Na-doped SnS (10^19.62 cm⁻³) grown at 600 °C with an anion share of 1; r2SCAN; log10 of the hole concentration in cm⁻³ 20.27; log10 of the compensating charge density in cm⁻³ 14.54; solute supersaturation Δμ -0.297 eV
BiRh2Te2 (space group P63/mmc, hexagonal); r2SCAN; V/N 23.6 A^3/atom
hydrogen in aluminum with a vacancy concentration of 1000 ppm at 150 °C; LDA; migration energy E_m 0.164 eV; binding energy of the trapping center 0.338 eV; log10(D_app [m²/s]) -10.11; log10 of the apparent solubility constant in mol/(m³ Pa^(1/2)) -4.67
KZn4P3 (space group R-3m, rhombohedral); r2SCAN+rVV10; ΔE_f -0.40 eV per atom
LiAlSe2 (space group Pna21, orthorhombic); r2SCAN; net magnetization 0.00 Bohr magnetons per atom
SrSnAs2 (space group R-3m, rhombohedral); HSE06; computed E_g 0.00 eV
Ca2Pt (space group P-62m), interstitial H; r2SCAN; H–host binding energy for a single guest atom 0.32 eV; relaxation volume of one H interstitial 3.9 Å3; ΔM_tot of the cell on adding one H atom 0.00 μ_B
α-HfNI; DD-r2SCANH with spin-orbit coupling; computed E_g 3.02 eV
Li6O2Te (space group Fd-3m, cubic); r2SCAN; net magnetization 0.00 Bohr magnetons per atom
Dy3Cu4Ge4 (space group Immm), (121) surface; r2SCAN; work function φ 3.97 eV
chrysoberyl (BeAl2O4), V(Al) (q = 0) center; r2SCAN; net magnetic moment of the vacancy supercell relative to the pristine supercell 3 μ_B
(100)-oriented NiP surface (space group Cmc21, orthorhombic); RPBE; DFT-RPBE adsorption energy E_ads of H -0.04 eV; RPBE-calculated adsorption energy E_ads for CH3 0.71 eV; RPBE adsorption energy of H relative to that of CH3 -0.75 eV
Ag4TiS4 (space group I-42m, tetragonal); r2SCAN+rVV10; ΔE_f -0.56 eV per atom
La2(CN2)NCl (space group Cmmm, orthorhombic); r2SCAN; V/N 18.2 A^3/atom [measured: volume 18.23 Å³/atom (293 K, diffraction)]
KSbF6 (space group R-3, rhombohedral); r2SCAN; calculated density 3.83 g/cm^3; formation energy ΔE_cp relative to the most competing phases -246 meV per atom; cohesive energy per atom 3.86 eV per atom [measured: KSbF6 (cubic, Ia-3): density 3.457 g/cm³]
NaLu2Ir (space group Fm-3m); PBE; net magnetization 0.00 Bohr magnetons per atom